{"compound": "Sc2B2AlN5", "space_group": "R3m", "method": "GGA-PBEsol", "V/N [A^3/atom]": 8.2}
{"compound": "CaAg2As2 (calcium silver arsenide)", "space_group": "I4/mmm", "method": "MACE-MPA-0 (machine-learned potential)", "V/N [A^3/atom]": 21.6}
{"compound": "Ca3ZnO4", "space_group": "I4/mmm", "method": "vdW-DF", "V/N [A^3/atom]": 13.6}
{"compound": "Sc2InN3", "space_group": "P21/m", "method": "GGA-PBEsol", "V/N [A^3/atom]": 11.7}
{"compound": "La2YScO6 (lanthanum yttrium scandium oxide)", "space_group": "P1", "method": "GGA-PBEsol", "V/N [A^3/atom]": 15.3}
{"compound": "half-Heusler TiPdSn", "space_group": "F-43m", "method": "PET-OMAD-S (machine-learned potential)", "V/N [A^3/atom]": 19.2}
{"compound": "Pb5C2Ge3", "space_group": "Cm", "method": "SOGGA", "V/N [A^3/atom]": 25.3}
{"compound": "Al3NPAs", "space_group": "P3m1", "method": "GGA-PBEsol", "V/N [A^3/atom]": 17.6}
{"compound": "hexagonal MnCoGe", "system": "+1.6% (10-10) biaxial strain", "method": "r2SCAN meta-GGA", "V/N [A^3/atom]": 13.0}
{"compound": "germanium oxide", "space_group": "Ima2", "experiment": "GeO2 (P42/mnm): volume 9.23 Å³/atom (diffraction)", "method": "GGA-PBEsol", "V/N [A^3/atom]": 19.2}
{"compound": "RbLiO6", "space_group": "C2/m", "method": "MACE-MPA-0 (machine-learned potential)", "remark": "doubtful: it relaxed to a cell whose proportions differ from the given one's by over 8%", "V/N [A^3/atom]": 16.0}
{"compound": "TaNbCN", "space_group": "P-6m2", "method": "GGA-PBEsol", "V/N [A^3/atom]": 11.0}
{"compound": "Ti-Co-Cu-Al compound TiCoCuAl", "space_group": "Pmmm", "method": "EAM (force field)", "remark": "doubtful: it relaxed to a cell whose proportions differ from the given one's by over 8%", "V/N [A^3/atom]": 14.3}
{"compound": "Zr-Ga-Al compound ZrGaAl2", "space_group": "I4/mmm", "method": "HSE06 hybrid DFT", "V/N [A^3/atom]": 17.5}
{"compound": "Hf2ZrTaN4", "space_group": "P3m1", "method": "mBEEF", "V/N [A^3/atom]": 11.2}
{"compound": "RbLuIn2I6 (rubidium lutetium indium iodide)", "space_group": "R3", "method": "r2SCAN meta-GGA", "V/N [A^3/atom]": 47.6}